First-principles data

| Formula | Symmetry | System | Method | Remark | Result | measured |
|---|---|---|---|---|---|---|
| BP | P6₃/mmc, hexagonal | at 2 GPa | PET-OMat-S (machine-learned potential) | - | V/N 10 Å³/atom | BP (F-43m) at ambient pressure: volume = 11.77 Å³/atom (diffraction) |
| SnTiSiGeO₇ | P1, triclinic | - | r2SCAN+rVV10 | doubtful: it includes the strain energy of another functional's geometry | formation energy from the elements -2.5 eV atom⁻¹ | - |
| HfZrAl | P6₃/mmc, hexagonal | - | HSE06 | without LO-TO splitting | top zone-centre optical mode 303 cm-1 | - |
| Rb₂MgThSe₄ | P2/m, monoclinic | - | HSE06 | - | calculated smallest valence-to-conduction band gap at the same k-point 2.694 eV | - |
| HfAuCoZn | F4̄3m, cubic | - | r2SCAN | not the ground state | electronic density of states near the Fermi level (within about 0.2 eV) 0.284 states/eV per atom; average electron speed at the Fermi level 5.620 10⁵ m/s; spin polarization around the Fermi energy 42.00 %; largest atomic spin magnetic moment 1.774 Bohr magnetons | - |
| Nb2VZn | P4/mmm | - | PET-OMat-S (machine-learned potential) | - | elastic stiffness coefficient c44 31.37 GPa; Poisson's ratio (Voigt–Reuss–Hill average) 0.377; longitudinal sound velocity vl (polycrystalline) 5.081 km/s; transverse sound velocity vt of the polycrystalline aggregate 2.257 km/s; elastic Debye temperature θD 299.9 K | - |
| Y₂AuPd | Fm3̄m, cubic | - | PBEsol | - | electronic density of states near the Fermi level (within about 0.2 eV) 0.710 states/eV per atom; average electron speed at the Fermi level 5.318 10⁵ m/s; G_VRH 31.91 GPa; Young's modulus (Voigt–Reuss–Hill average) 86.36 GPa; elastic stiffness coefficient c11 135.6 GPa; elastic stiffness coefficient c12 79.12 GPa | - |
| InGaAl₃Sb₅ | Imm2, orthorhombic | - | TM | - | V/N 30 Å³/atom | - |
| Ga3VO7 | R3m | +1% biaxial strain in the (11-20) plane | r2SCAN | - | minimum optical phonon frequency ω_min at the Γ point (imaginary modes negative) 41.07 cm-1; ε∞ (isotropic average) 3.891; n_avg (long-wavelength limit, mean over directions) 1.973 | - |
| CaV₂O₆ | C2/m, monoclinic | -1% uniaxial strain along [001] | r2SCAN | without LO-TO splitting | top zone-centre optical mode 1003 cm-1 | unstrained CaV2O6 (C2/m): highest zone-centre phonon = 958 cm⁻¹ (powder, Raman spectroscopy) |
| L21 TiCu₂Al | - | -1.6% biaxial strain in the (001) plane | r2SCAN | - | electronic density of states near the Fermi level (within about 0.2 eV) 0.393 states/eV per atom; average electron speed at the Fermi level 5.277 10⁵ m/s; strain energy 2.309 meV per atom; average in-plane stress (σxx + σyy)/2 (tensile > 0) -2.160 GPa | - |
| TiSi₅C₆ | P3m1, trigonal | - | PET-OMat-S (machine-learned potential) | - | bulk elastic modulus 195 GPa | - |
| Nb₃Ir | Pm3̄n, cubic | - | LDA | - | formation energy from the elements -0.4 eV atom⁻¹ | - |
| CuC₂N₃ | Cmcm, orthorhombic | - | TASK | - | electron effective mass 0.41 m_0 | - |
| Ta₂NbB₄ | Immm, orthorhombic | - | HISS | - | calculated VBM–CBM gap 0.0 eV | - |
| MoV₂N | C2/m, monoclinic | - | PET-OMat-S (machine-learned potential) | without LO-TO splitting | top zone-centre optical mode 693 cm-1 | - |
| Ti₃TaNb₂Mn₃Ru₃ | Cmm2, orthorhombic | - | HSE06 | - | V/N 14 Å³/atom | - |
| WCoPt | Imm2 | +2% uniaxial strain along [010] | PET-OMat-S (machine-learned potential) | without LO-TO splitting | top zone-centre optical mode 209 cm-1 | - |
| ScZrAu₆ | P4/mmm, tetragonal | - | PBEsol | without LO-TO splitting | top zone-centre optical mode 180 cm-1 | - |
| Ga₅P₂As₃ | C2, monoclinic | - | r2SCAN | - | minimum optical phonon frequency ω_min at the Γ point (imaginary modes negative) 100.9 cm-1 | - |
| Rb₄ZnSb₂ | R3̄m, rhombohedral | - | PET-OMAD-S (machine-learned potential) | - | G_VRH 6.85 GPa; Young's modulus (Voigt–Reuss–Hill average) 17.32 GPa; elastic stiffness coefficient c11 23.61 GPa; elastic stiffness coefficient c12 9.14 GPa; elastic stiffness coefficient c13 3.25 GPa; elastic stiffness coefficient c33 31.51 GPa | - |
| ZrPtZn | Cmcm, orthorhombic | - | r2SCAN+D3(BJ)+SOC | - | formation energy from the elements -0.9 eV atom⁻¹ | - |
| Ba2NiCu | R3m | - | PBEsol | - | bulk resistivity × MFP, directional mean 15.20 10⁻¹⁶ Ω m²; ρλ figure of merit for basal-plane transport 13.82 10⁻¹⁶ Ω m²; c-axis resistivity–mean free path product 18.98 10⁻¹⁶ Ω m²; Poisson's ratio (Voigt–Reuss–Hill average) 0.327; longitudinal sound velocity vl (polycrystalline) 2.349 km/s; transverse sound velocity vt of the polycrystalline aggregate 1.190 km/s | - |
| V | Im-3m | - | vdW-DF3-opt1 | - | V/N 13 Å³/atom | volume = 13.72 Å³/atom (diffraction) |